Simulation summary

Calculations on cubic Pt7Cu (Fm-3m) with r2SCAN+SOC yield a formation energy of -0.07 eV per atom. As measured, InP (F-43m) has a Poisson's ratio of 0.36, a microindentation hardness of 430 kgf/mm² (zinc blende, 20 g load, PMT-3 microhardness tester), a longitudinal speed of sound of 5.13 km/s, a transverse speed of sound of 3.08 km/s and a Debye temperature of 321 K (zincblende, 0 K). Calculations on ZB indium monophosphide with PBE yield a Poisson's ratio (Hill average) of 0.276, a Vickers hardness (empirical estimate) of 4.728 GPa, a longitudinal speed of sound in a polycrystal of 4.700 km/s, a transverse speed of sound in a polycrystal of 2.616 km/s and an elastic Debye temperature of 291.1 K. Calculations on orthorhombic Zn2CdO3 (Cmc21) (biaxially strained by +3% in the (001) plane, cell otherwise fixed) with PBE yield a mean distance to the nearest neighbour of 2.078 Å, a shortest distance from O to its first shell of neighbours of 2.038 Å and a longest distance from O to its first shell of neighbours of 2.294 Å. Calculations on SnSb2O6 (R3) with SevenNet-l3i5 (machine-learned potential) yield a volume of 15.6 Å³ per atom. Experimentally, PbS (Fm-3m) has a shear modulus of 32.6 GPa (galena), a Young's modulus of 68.95 GPa (polycrystal, resonant ultrasound spectroscopy), a C11 of 127 GPa (galena, single crystal, 298 K), a C12 of 28.9 GPa (galena, 298 K), a C44 of 25 GPa (single crystal) and a Poisson's ratio of 0.28 (300 K, ultrasonic pulse-echo). With LDA, we obtain for galena (lead monosulfide) (Fm-3m) a shear modulus (Hill average) of 34.87 GPa, a Young's modulus (Hill average) of 88.82 GPa, an elastic constant C11 of 164.2 GPa, an elastic constant C12 of 15.98 GPa, an elastic constant C44 of 19.91 GPa and a Poisson's ratio (Hill average) of 0.274. Calculations on CoNiTi2O6 (R3) with PBE+U yield a net magnetic moment of 0.00 μB per atom. Calculations on a two-dimensional structure of GeBiSbTe4 (uniaxial ε = +3% along the shortest lattice translation) with HSE06 (remark: doubtful) yield an ionization potential of 5.46 eV. With PBEsol, we obtain for C49 hafnium digermanide (+3% shear, axes [010] and [001]) a mean distance to the nearest neighbour of 2.649 Å, a shortest distance from Ge to its first shell of neighbours of 2.557 Å and a longest distance from Ge to its first shell of neighbours of 2.886 Å. Calculations on tetragonal CSi3 (P-4m2) (9 GPa) with Tersoff (force field) yield a volume of 13.6 Å³ per atom. With GW (G₀W₀@PBE), we obtain for trigonal HfZrS4 (P-3m1) ((0001)-plane biaxial strain: +3%) a calculated smallest direct gap of 2.243 eV. Calculations on LiVF4 (I41md) with r2SCAN yield a net magnetic moment of 0.33 μB per atom. Calculations on monoclinic AuSbS2 (C2/m) with r2SCAN yield a density of states at the Fermi level of 0.202 states/eV per atom and a mean Fermi velocity of 7.891 10⁵ m/s. Calculations on monoclinic Cs2O6IBr (Cm) ((001)-plane biaxial strain: -1%) with SevenNet-0 (machine-learned potential) yield a volume of 21.6 Å³ per atom. Calculations on trigonal Al3NPAs (P3m1) (biaxially strained by +2% in the (0001) plane, cell otherwise fixed) with r2SCAN yield an energy relative to the unstrained cell of 9.565 meV/atom and a mean in-plane stress, positive in tension of 4.222 GPa. Calculations on monoclinic AlB3As4 (C2/m) with LDA yield a density of states within about 0.4 eV of the Fermi level of 0.309 states/eV per atom. Calculations on tetragonal AuIn3 (P42/mnm) with r2SCAN yield a density of states within about 0.4 eV of the Fermi level of 0.390 states/eV per atom. In the lab, HfSiO4 (I41/amd) shows a highest zone-centre phonon of 1022 cm⁻¹ (powder, Raman spectroscopy). With r2SCAN, we obtain for zircon-type hafnium(IV) silicate (remark: without LO-TO splitting) a highest zone-center phonon frequency of 1026 cm⁻¹. In experiments on unstrained CuSe (klockmannite, P63/mmc), the density is 6.122 g/cm³ (298 K, X-ray density). Calculations on tetragonal cupric selenide (P4/nmm) (uniaxial strain ε = -0.8% along [110]) with PBE+D3(BJ) yield a lattice constant a of 3.700 Å, a lattice constant c of 5.249 Å, a density of 6.588 g/cm³, a mean distance to the nearest neighbour of 2.425 Å, a shortest distance from Cu to its first shell of neighbours of 2.425 Å and a longest distance from Cu to its first shell of neighbours of 2.630 Å. With PBE+D3(BJ), we obtain for orthorhombic AsTaF8 (Cmmm) (0.5 GPa) (remark: doubtful: the result may have an error that comes from the set-up or the analysis) a mean electron effective mass of 1.78 electron masses. Calculations on rhombohedral SrAl2TiO6 (R32) with SevenNet-l3i5 (machine-learned potential) yield a volume of 10.3 Å³ per atom. Calculations on Ga6AlAs7 (R3m) (-3% uniaxial strain along [1-100]) with PBEsol yield a hole mass (harmonic mean over directions) of 0.086 m_e, an energy relative to the unstrained cell of 7.411 meV/atom and a uniaxial stress, positive in tension of -3.371 GPa. With PBEsol, we obtain for Hf2IrNi (P4/mmm) a calculated band gap of 0.00 eV. With r2SCAN, we obtain for monoclinic GaAl3Sb2As2 (Pm) a volume of 26.0 Å³ per atom. With GFN1-xTB (tight binding), we obtain for monoclinic In4P2AsSb (Cm) a volume of 28.6 Å³ per atom. Calculations on tetragonal SrZrO3 (I4/mcm) (-3% uniaxial strain along [110], other dimensions held) with PBE0@PBE yield a calculated band gap of 6.26 eV. With WC, we obtain for rhombohedral Nb3Mo3CoAg (R3) ((0001)-plane biaxial strain: +1.5%) a net magnetic moment of 0.16 μB per atom. Calculations on HfSi3C2Ge2 (P3m1) with GFN1-xTB (tight binding) yield a volume of 16.6 Å³ per atom. Calculations on CoCu2Al3 (Fmm2) with PBEsol yield a volume of 13.4 Å³ per atom. With PBE+U, we obtain for tetragonal KBiV2O6 (P4mm) a lattice constant a of 5.414 Å and a lattice constant c of 4.927 Å. Calculations on monoclinic Fe2OTe (P21/m) (lattice parameters set to Co2OTe values) with PBE yield a mean distance to the nearest neighbour of 2.232 Å and a mean distance from the Fe site to its 3 nearest neighbours of 2.157 Å. With PBE, we obtain for Zn4S3Te (Cm) a lattice constant a of 14.76 Å, a lattice constant b of 3.985 Å, a lattice constant c of 6.880 Å, a density of 4.500 g/cm³, a mean distance to the nearest neighbour of 2.401 Å and a β of the conventional cell of 117.7 °. With LDA, we obtain for rhombohedral AgCrSeTe (R3m) (biaxially strained by +3% in the (0001) plane, cell otherwise fixed) a calculated band gap of 0.00 eV.